Measurements on Cr (Im-3m) find a volume of 11.99 Å³/atom (diffraction). With LDA, we obtain for Cr (space group Im-3m, cubic) (remark: doubtful) a mean atomic volume of 10.8 Å³/atom.
With r2SCAN, we obtain for ordered Hf0.25Zr0.375Ti0.375Si (space group Pmm2, orthorhombic) (at 3 GPa) a mean atomic volume of 16.4 Å³/atom.
In the lab, unstrained BiSBr (Pnma) shows a volume of 26.00 Å³/atom (diffraction). Calculations on demicheleite-(Br) (BiSBr) (-2.4% [001] uniaxial strain) with PBE+D3(BJ) yield a mean atomic volume of 26.5 Å³/atom.
Calculations on ordered Cd0.5Zn0.5Cl2 (space group C2/m, monoclinic) (+1.2% equibiaxial strain in (100)) with PET-MAD-S 1.6+D3(BJ) (machine-learned potential) yield a mean atomic volume of 23.2 Å³/atom.
With PET-MAD-S 1.6 (machine-learned potential), we obtain for V7Ta3C6 (space group P-62m, hexagonal) a mean atomic volume of 10.4 Å³/atom.
With PBE, we obtain for B3Ta3N8 (space group Pm, monoclinic) a mean atomic volume of 11.3 Å³/atom.
With CHGNet 0.3.0 (machine-learned potential), we obtain for ScCoSi (space group Pnma) a mean atomic volume of 14.6 Å³/atom.
With PBEsol, we obtain for NiPdCoSi6 (space group P3m1, trigonal) a mean atomic volume of 13.7 Å³/atom.
Experiment gives unstrained In2Ba2O5 (Ima2) a volume of 16.97 Å³/atom (diffraction). With PBE, we obtain for brownmillerite In2Ba2O5 (+1% [001] uniaxial strain) a mean atomic volume of 17.7 Å³/atom.
Calculations on Pd3PbS4 (space group Pmmm, orthorhombic) with PBEsol yield a mean atomic volume of 21.2 Å³/atom.
With PBE, we obtain for TlW3O9 (space group P6mm, hexagonal) a mean atomic volume of 14.3 Å³/atom.
With GFN1-xTB (tight binding), we obtain for NbPtS2Se2 (space group P3m1, trigonal) (remark: doubtful: it relaxed to a cell whose proportions differ from the given one's by over 8%) a mean atomic volume of 15.8 Å³/atom.